Computed values

Q: What does DFT-PBEsol give for the SrIn2P2 (11-20) surface in R-3m (6.1 Å film)?
A: The surface energy per unit area is 0.85 J/m2.

Q: What does r²SCAN+D3(BJ) give for a neutral rhodium-on-silver antisite defect (Rh_Ag) in Ag2RhCl6 in R-3 (36-atom cell)?
A: The mean radial displacement of the defect's first coordination shell (positive outward) is -0.319 angstrom and the largest atomic shift in the host crystal is 0.396 angstrom.

Q: What does DFT-r2SCAN give for TiCoAl in I4mm?
A: The density of states N(E) averaged over approximately EF ± 0.2 eV is 0.923 states/eV per atom and the avg. Fermi velocity vF is 2.250 10⁵ m/s.

Task: estimate the DFT-PBEsol result for Zn3SeTe2 in Cc.
Answer: bulk modulus B0 55 GPa

Q: What does DFT-r2SCAN give for the (100) surface of CaCu9Cd2 in P4/mbm (4.1 Å film)?
A: The density of states N(E) averaged over approximately EF ± 0.2 eV is 0.398 states/eV per atom.

Q: What does DFT-PBEsol give for a zinc dopant on a copper site (Zn_Cu) in Cu2Al3 in P-3m1 (1 in 12)?
A: The density of states N(E) averaged over approximately EF ± 0.4 eV is 0.288 states/eV per atom.

Task: estimate the mBEEF result for the (100) surface of CrRh in Cmmm (5.7 Å film).
Answer: workfunction 4.67 eV

Q: What does B3PW91 give for Ag2ZnSiTe4 in Fmm2?
A: The calculated band gap is 1.28 eV.

Q: What does rVV10 give for Nb substituting for Hf (site 1 of 2) in HfSnS4 in P3m1 (1 in 6) (remark: doubtful: the moment doesn't fit the electron count, so bands are partly filled on this k-mesh)?
A: The net spin magnetic moment per cell is 0.612 μB and the largest atomic spin magnetic moment is 0.355 μB.

Q: What does HSE12 give for monoclinic ZnAs2?
A: The calculated band gap is 1.17 eV.
In experiments on it, the band gap is 1.05 eV (monoclinic, exciton optical spectroscopy).

Task: estimate the AM05 result for the CuInSn2 (110) surface in P4/mmm (11.3 Å film).
Answer: surface energy per unit area 0.48 J/m2

Q: What does r²SCAN+rVV10 give for a sulfur dopant on a selenium site (S_Se) in Mg3HgSe4 in P-43m (1 in 16) (remark: doubtful: it includes the strain energy of another functional's geometry)?
A: The ΔE_sub is -0.37 eV.

Q: What does HSE06@PBE give for the MgZnSSe (11-20) surface in R3m (6.0 Å film)?
A: The ionization energy is 6.59 eV.

Q: What does DFT-HSE06 give for SiC3O8 in C2?
A: The cell volume per atom is 10.0 A^3/atom.

Q: What does DFT-PBEsol give for the (010) surface of Hg3S2Se in Cmc21 (10.9 Å film)?
A: The surface energy per unit area is 0.20 J/m2.

Q: What does DFT-r2SCAN give for the Ni5Ge (100) surface in Cmmm (3.5 Å film)?
A: The workfunction is 4.79 eV.

Task: estimate the DFT-PBEsol result for the (110) surface of Nb3Ag2 in I4/mmm (9.5 Å film).
Answer: workfunction 4.57 eV

Q: What does DFT-PBEsol give for TlTaF6 in R-3?
A: The lattice constant a is 6.161 angstrom and the lattice constant c is 16.66 angstrom.

Task: estimate the DFT-PBEsol result for the Ni3AgSn2Bi (010) surface in Cm (8.3 Å film).
Answer: surface energy per unit area 1.03 J/m2

Task: estimate the MACE-MPA-0 (machine-learned potential) result for a neutral O vacancy (site 4 of 4) in BaGa4O7 in C2/c (24-atom cell, from the pure elements).
Answer: defect formation energy 4.85 eV

Q: What does PET-OMat-S (machine-learned potential) give for La2Ru2Cd in Immm?
A: The cell volume per atom is 23.7 A^3/atom.

Q: What does rVV10 give for FeNiTe in P-3m1?
A: The minimum optical phonon frequency ω_min at the Γ point (imaginary modes negative) is 66.93 cm-1.

Task: estimate the PBEsol+DMFT result for Ta2NbO6 in P42/mnm.
Answer: maximum dynamically screened moment of a d shell in the paramagnetic state 0.395 μB, maximum short-time (τ = 0) d-shell moment 1.452 μB and quasiparticle mass enhancement 1/Z 1.486

Q: What does DFT-r2SCAN give for a neutral calcium-site vacancy (V_Ca) in Ca2Ni4InSi3 in P-4m2 (30-atom cell)?
A: The density of states N(E) averaged over approximately EF ± 0.4 eV is 0.562 states/eV per atom.